1. monoclinic ordered Na$_{0.5}$Li$_{0.5}$VSe$_{1.5}$S$_{0.5}$ in C2/m, +3% (001) biaxial strain: HSE lattice constant a 29.15 Å, lattice constant b 3.462 Å, lattice constant c 5.758 Å, density 4.692 g/cm³, mean distance to the nearest neighbour 2.519 Å, shortest distance from V to its first shell of neighbours 2.360 Å
2. Ti2CrCoPt2Al2 in Pmmm: GGA-PBEsol lattice constant a 4.156 Å, lattice constant b 4.277 Å, lattice constant c 6.107 Å, density 9.955 g/cm³, mean distance to the nearest neighbour 2.569 Å, shortest distance from Al to its first shell of neighbours 2.563 Å
3. TiAu6Ag in C2/m: r²SCAN lattice constant a 9.111 Å, lattice constant b 4.092 Å, lattice constant c 8.309 Å, density 16.12 g/cm³, mean distance to the nearest neighbour 2.850 Å, β of the conventional cell 117.2 °
4. BrI in Cmcm, -1% biaxial strain in the (001) plane: HSE06+D3 lattice constant a 7.394 Å, lattice constant b 5.245 Å, lattice constant c 8.557 Å, density 4.140 g/cm³, mean distance to the nearest neighbour 2.713 Å, shortest distance from Br to its first shell of neighbours 2.713 Å; vs experimental value: unstrained BrI (orthorhombic, Cmc21): density 4.3 g/cm³ (298 K)
5. trigonal TiAgAl$_3$ in P3m1, at 5 gigapascals: r²SCAN lattice constant a 4.264 Å, lattice constant c 5.457 Å, density 4.575 g/cm³, mean distance to the nearest neighbour 2.588 Å, shortest distance from Al to its first shell of neighbours 2.534 Å, longest distance from Al to its first shell of neighbours 3.054 Å
6. tetragonal FeIr$_4$In$_3$ in P4/mmm, -1.2% (001) biaxial strain: GGA-PBEsol lattice constant a 4.168 Å, lattice constant c 7.194 Å, density 15.54 g/cm³, mean distance to the nearest neighbour 2.724 Å, shortest distance from Ir to its first shell of neighbours 2.695 Å, longest distance from Ir to its first shell of neighbours 2.947 Å
7. Co3Ni in P63/mmc, -1.6% uniaxial strain along [1-100]: GGA-PBEsol lattice constant a 4.853 Å, lattice constant c 3.980 Å, density 9.529 g/cm³, mean distance to the nearest neighbour 2.417 Å, shortest distance from Ni to its first shell of neighbours 2.425 Å, longest distance from Ni to its first shell of neighbours 2.468 Å
8. LiLa2RuO6 in P21/c, -2.4% biaxial strain in the (001) plane: r²SCAN lattice constant a 5.412 Å, lattice constant b 5.512 Å, lattice constant c 9.636 Å, density 6.714 g/cm³, mean distance to the nearest neighbour 2.042 Å, shortest distance from La to its first shell of neighbours 2.390 Å; vs experimental value: LiLa2RuO6 (P21/c): a = 5.553, b = 5.601 Å (295 K, powder X-ray diffraction, on the paper's own axes)
9. monoclinic ordered Cu$_2$Al$_{0.5}$In$_{0.5}$S$_3$ in Cm, +1% [001] uniaxial strain: r²SCAN lattice constant a 6.528 Å, lattice constant b 11.31 Å, lattice constant c 6.590 Å, density 4.282 g/cm³, mean distance to the nearest neighbour 2.280 Å, shortest distance from Cu to its first shell of neighbours 2.250 Å
10. Al6N5As in R3, +1% biaxial strain in the (0001) plane: HSE lattice constant a 5.686 Å, lattice constant c 15.57 Å, density 3.506 g/cm³, mean distance to the nearest neighbour 1.950 Å, shortest distance from As to its first shell of neighbours 2.287 Å, longest distance from As to its first shell of neighbours 2.303 Å
11. hexagonal Ti$_6$Ga$_2$P in P$\bar{6}$2m: r²SCAN lattice constant a 6.948 Å, lattice constant c 3.421 Å, density 5.312 g/cm³, mean distance to the nearest neighbour 2.583 Å
12. MgCeCu2 in P63/mmc: GGA-PBEsol lattice constant a 4.555 Å, lattice constant c 8.290 Å, density 6.498 g/cm³, mean distance to the nearest neighbour 2.716 Å; vs experimental value: a = 4.657, c = 8.654 Å (polycrystal, X-ray diffraction)
13. rhombohedral Fe$_4$PtAl$_2$ in R$\bar{3}$m, at 2 gigapascals: GGA-PBEsol lattice constant a 4.033 Å, lattice constant c 18.01 Å, density 9.278 g/cm³, mean distance to the nearest neighbour 2.428 Å, mean distance from the Pt site to its 8 nearest neighbours 2.538 Å
14. rhombohedral Bi$_8$Te$_3$ in R$\bar{3}$m, -3% [0001] uniaxial strain: r2SCAN+D3(BJ) lattice constant a 4.516 Å, lattice constant c 64.60 Å, density 8.971 g/cm³, mean distance to the nearest neighbour 3.085 Å, shortest distance from Te to its first shell of neighbours 3.084 Å, longest distance from Te to its first shell of neighbours 3.251 Å
15. orthorhombic IrSBr in Pmmn: r2SCAN+D3(BJ) lattice constant a 3.588 Å, lattice constant b 4.600 Å, lattice constant c 7.990 Å, density 7.659 g/cm³, mean distance to the nearest neighbour 2.404 Å
16. monoclinic WCr$_{10}$ in C2/m, +1% (010) biaxial strain: r²SCAN lattice constant a 9.142 Å, lattice constant b 2.856 Å, lattice constant c 10.45 Å, density 8.878 g/cm³, mean distance to the nearest neighbour 2.465 Å, shortest distance from W to its first shell of neighbours 2.540 Å
17. tetragonal ordered Ge$_{0.2}$Si$_{0.8}$ in I$\bar{4}$m2: r²SCAN lattice constant a 3.876 Å, lattice constant c 27.38 Å, density 2.986 g/cm³, mean distance to the nearest neighbour 2.366 Å
18. rhombohedral Cd$_6$S$_5$Te in R3, at 4.5 gigapascals: HSE lattice constant a 7.180 Å, lattice constant c 20.28 Å, density 5.295 g/cm³, mean distance to the nearest neighbour 2.514 Å, shortest distance from Cd to its first shell of neighbours 2.478 Å, longest distance from Cd to its first shell of neighbours 2.736 Å
19. hexagonal SiO$_2$ in P6$_2$22: r²SCAN lattice constant a 5.062 Å, lattice constant c 5.544 Å, density 2.433 g/cm³, mean distance to the nearest neighbour 1.609 Å, shortest distance from O to its first shell of neighbours 1.609 Å, longest distance from O to its first shell of neighbours 1.609 Å; vs experimental value: a = 5.01, c = 5.47 Å (high quartz (hexagonal), high-temperature form), density 2.53 g/cm³ (β-quartz, high-temperature form)
20. C4H5N3O5 in P-1, at 2 GPa: r2SCAN+D3(BJ) lattice constant a 6.103 Å, lattice constant b 6.694 Å, lattice constant c 7.686 Å, density 1.999 g/cm³, mean distance to the nearest neighbour 1.138 Å, shortest distance from H to its first shell of neighbours 0.973 Å; vs experimental value: C4H5N3O5 (P-1): a = 6.302, b = 6.923, c = 8.233 Å (single crystal, 170 K, single-crystal X-ray diffraction, on the paper's own axes)
21. AsSe in P21/c, at 6 GPa: r2SCAN+D3(BJ) lattice constant a 6.322 Å, lattice constant b 12.96 Å, lattice constant c 9.298 Å, density 5.852 g/cm³, mean distance to the nearest neighbour 2.379 Å, shortest distance from Se to its first shell of neighbours 2.372 Å; vs experimental value: AsSe (monoclinic, P21/c) at ambient pressure: density 4.811 g/cm³; AsSe (P21/c): a = 6.73 Å (single crystal, single-crystal X-ray diffraction, on the paper's own axes)
22. trigonal CoPtNi in P3m1: GGA-PBEsol lattice constant a 2.622 Å, lattice constant c 6.193 Å, density 14.08 g/cm³, mean distance to the nearest neighbour 2.484 Å, shortest distance from Ni to its first shell of neighbours 2.415 Å, longest distance from Ni to its first shell of neighbours 2.645 Å
23. cubic Au$_3$TaSe$_4$ in P$\bar{4}$3m: r²SCAN lattice constant a 6.079 Å, density 8.039 g/cm³, mean distance to the nearest neighbour 2.534 Å
24. tetragonal Sr$_2$CoBiO$_6$ in I4/m: GGA-PBEsol lattice constant a 5.582 Å, lattice constant c 8.173 Å, density 7.031 g/cm³, mean distance to the nearest neighbour 2.054 Å
25. monoclinic PbCdSn$_4$S$_6$ in P2/m, at 6 gigapascals: r²SCAN lattice constant a 6.957 Å, lattice constant b 3.989 Å, lattice constant c 9.642 Å, density 6.123 g/cm³, mean distance to the nearest neighbour 2.771 Å
26. Hf9Fe6CoIn14 in Fm-3m: GGA-PBE lattice constant a 13.30 Å
27. RhLiZnGa in Pm, +0.75% uniaxial strain along [001]: r²SCAN lattice constant a 4.933 Å, lattice constant b 4.192 Å, lattice constant c 5.359 Å, density 7.396 g/cm³, mean distance to the nearest neighbour 2.472 Å, shortest distance from Rh to its first shell of neighbours 2.506 Å
28. rhombohedral SnCd$_4$Se$_4$Te in R3m: r²SCAN lattice constant a 4.119 Å, lattice constant c 50.50 Å, density 6.793 g/cm³, mean distance to the nearest neighbour 2.882 Å, shortest distance from Se to its first shell of neighbours 2.827 Å, longest distance from Se to its first shell of neighbours 2.966 Å
29. orthorhombic LuSe$_5$ in Cmcm: r2SCAN+D3(BJ) lattice constant a 3.859 Å, lattice constant b 14.88 Å, lattice constant c 11.18 Å, density 5.896 g/cm³, mean distance to the nearest neighbour 2.608 Å, shortest distance from Se to its first shell of neighbours 2.409 Å
30. orthorhombic TiBr$_2$I$_2$ in Cmmm: HSE06+D3 lattice constant a 8.601 Å, lattice constant b 10.01 Å, lattice constant c 3.925 Å, density 4.537 g/cm³, mean distance to the nearest neighbour 2.554 Å, shortest distance from Ti to its first shell of neighbours 2.395 Å
31. trigonal Ge$_2$HgS$_2$Te in P$\bar{3}$m1, at 3 gigapascals: r²SCAN lattice constant a 3.954 Å, lattice constant c 9.483 Å, density 6.954 g/cm³, mean distance to the nearest neighbour 2.724 Å, shortest distance from S to its first shell of neighbours 2.669 Å, longest distance from S to its first shell of neighbours 2.773 Å
32. monoclinic C$_4$H$_{10}$N$_{12}$O$_8$ in C2/c: r2SCAN+D3(BJ) lattice constant a 26.52 Å, lattice constant b 4.638 Å, lattice constant c 10.87 Å, density 1.761 g/cm³, mean distance to the nearest neighbour 1.171 Å, β of the conventional cell 92.00 °